Simulation summary

TiHf2C2N (space group P3m1) / LDA / mean density of states in a window of roughly ±0.2 eV centred on EF 0.215 states/eV per atom
rhombohedral GeBi2Te4 (space group R-3m, rhombohedral) / HSE06 / theoretical electronic band gap 0.92 eV [measured: band gap 0.19 eV (trigonal)]
GeSiN2O (space group Cm), -1.5% biaxial strain in the (001) plane / PBEsol / V/N 12.5 A^3/atom
In4Se3S (space group P-6m2) / LDA (remark: doubtful: it includes the strain energy of another functional's geometry) / E_rel (reference: P3m1 ordering, 17% unlike pairs) -0.024 meV/atom
tetragonal Cs2LiInI6 (space group P4/mmm, tetragonal), pressurized to 0.5 GPa / PBEsol / volume change -3.123 %
β-Zr2N2S, -1.5% [1-100] uniaxial strain / LDA / mean lateral strain ε_lat 0.523 %
orthorhombic MnIrNiSn7 (space group Fmm2, orthorhombic) / PBE / lattice constant a 9.493 Å / b-axis lattice constant 13.29 Å / cell parameter along the c axis 13.36 Å
Hf2TaNi2Si3 (space group Cm), -0.8% biaxial strain in the (001) plane / PBEsol / lattice constant a 9.507 Å / b-axis lattice constant 3.749 Å / cell parameter along the c axis 12.80 Å / mass density 10.77 g cm⁻³ / mean NN distance 2.401 Å / minimum first-shell distance around Ta 2.624 Å
monoclinic CoPdGe2 (space group P21, monoclinic) / PBEsol / lattice constant a 4.760 Å / b-axis lattice constant 4.726 Å / cell parameter along the c axis 4.917 Å / mass density 9.326 g cm⁻³ / mean NN distance 2.388 Å / conventional unit cell angle β 90.00 deg
trigonal In3GaP4 (space group P3m1, trigonal), +2% [1-100] uniaxial strain / r2SCAN / lattice constant a 4.141 Å / cell parameter along the c axis 26.87 Å / mass density 4.541 g cm⁻³ / mean NN distance 2.490 Å / minimum first-shell distance around P 2.372 Å / d_max from P to its first coordination shell 2.568 Å
2H delafossite silver indium oxide / GW (G0W0 from PBE) / theoretical minimum direct band gap 2.219 eV [measured: AgInO2 (3-layer polytype, R-3m): smallest direct gap 3.0 eV (powder, diffuse reflectance)]
cubic GdPtHgMg (space group F-43m, cubic), pressurized to 1.5 GPa / PBE / mean density of states in a window of roughly ±0.2 eV centred on EF 0.610 states/eV per atom / spin polarisation of the electronic states near the Fermi level -5.08 % / max. atomic spin moment ms 6.966 μ_B
Pt2Si (space group P-62m), at 5 GPa / PBEsol / lattice constant a 6.456 Å / cell parameter along the c axis 3.509 Å / mass density 16.45 g cm⁻³ / mean NN distance 2.415 Å [measured: Pt2Si (hP9, P-62m) at ambient pressure: a = 6.43 Å; Pt2Si (β, Fe2P type, P-62m) at ambient pressure: density 16.271 g/cm³ (X-ray density)]
hexagonal FeNiGe (space group P63/mmc, hexagonal) / PBEsol (remark: not the ground state) / mass density 8.909 g cm⁻³ / mean NN distance 2.378 Å / lattice constant a 4.015 Å / cell parameter along the c axis 4.997 Å / average nearest-neighbor distance at the 11-coordinate Ni site 2.523 Å [measured: a = 4.025, c = 5.085 Å (300 K, powder X-ray diffraction)]
bismuth chloride (BiCl3), ultrathin sheet, in-plane uniaxial ε = +1.6%, ⊥ shortest lattice translation, other dimensions kept constant / LDA / electron effective mass m* 0.72 m_0
trigonal InBN2 (space group P3m1, trigonal), in the GaBN2 lattice / AM05 / hole effective mass (harmonic mean over directions) 0.666 m_0
monoclinic HZO (HfZrO4) (space group P21/m, monoclinic), ε_biax = +2.4% in the (010) plane / PET-OMat-S (machine-learned potential) / V/N 11.7 A^3/atom
tetragonal hafnium silicate (HfSiO4) (space group I-4m2, tetragonal), ε_biax = -1.5% in the (001) plane / LDA / lowest zone-centre optic mode frequency (negative when imaginary) 190.1 cm-1 / relative permittivity εr (electronic contribution, averaged over directions) 3.903 / directionally averaged long-wavelength refractive index 1.976 / optical birefringence (extraordinary minus ordinary) 0.048 [measured: unstrained HfSiO4 (phase not stated): electronic permittivity 3.8]
rhombohedral VCr3Si4 (space group R3, rhombohedral), ε_biax = +1.6% in the (0001) plane / PET-OMat-S (machine-learned potential) / V/N 12.7 A^3/atom
hexagonal AuPd (space group P63/mmc, hexagonal) / PBEsol / V/N 18.6 A^3/atom
tetragonal ScInN2 (space group P4/mmm, tetragonal) / HSE06 / theoretical minimum direct band gap 2.068 eV
rhombohedral PZT 50/50 (Pb2ZrTiO6) (space group R3m, rhombohedral) / HSEsol / theoretical minimum direct band gap 4.240 eV
orthorhombic In3P2As (space group Imm2, orthorhombic) / r2SCAN / hole effective mass (harmonic mean over directions) 0.122 m_0
trigonal Zr2Si4C3Ge3 (space group P3m1, trigonal) / PET-OMAD-S (machine-learned potential) / C44 25.12 GPa / polycrystalline Poisson's ratio ν (Hill average) 0.381 / longitudinal wave velocity of the polycrystalline aggregate 5.720 km/s / aggregate shear-wave velocity VS 2.505 km/s / Debye temperature ΘD from the average sound velocity 324.9 K
rhombohedral PdSnSb2 (space group R3m, rhombohedral) / PBEsol / V/N 29.9 A^3/atom
monoclinic Ta2WC3 (space group C2/m, monoclinic), ε_biax = +1% in the (001) plane / revPBE / theoretical electronic band gap 0.00 eV
rhombohedral LaSbRu2O6 (space group R3, rhombohedral) / PBEsol / theoretical electronic band gap 0.00 eV
cubic W3GaN (space group Pm-3m, cubic), -3.6% [001] uniaxial strain / PBEsol / mass density 15.82 g cm⁻³ / mean NN distance 2.180 Å / minimum first-shell distance around N 1.968 Å / d_max from N to its first coordination shell 2.058 Å / mean lateral strain ε_lat 0.788 %
orthorhombic SnWO5 (space group Pmc21, orthorhombic), +2% [001] uniaxial strain / r2SCAN (remark: doubtful: two programs disagree under PBEsol) / hole effective mass (harmonic mean over directions) 5.125 m_0
trigonal NbSiC2 (space group P3m1, trigonal) / PET-OMat-S (machine-learned potential) / lowest zone-centre optic mode frequency (negative when imaginary) 64.40 cm-1
monoclinic Sc2Ti2S7 (space group C2/m, monoclinic) / MACE-MPA-0 (machine-learned potential) / isotropic shear modulus μ (Hill approximation) 18.55 GPa / aggregate Young's modulus Y (VRH) 48.84 GPa / polycrystalline Poisson's ratio ν (Hill average) 0.316 / longitudinal wave velocity of the polycrystalline aggregate 5.179 km/s / aggregate shear-wave velocity VS 2.684 km/s / Debye temperature ΘD from the average sound velocity 309.9 K
tetragonal Ti2RhAl (space group P4/mmm, tetragonal) / LAK (remark: doubtful: it includes the strain energy of another functional's geometry) / ΔHf -0.55 eV atom⁻¹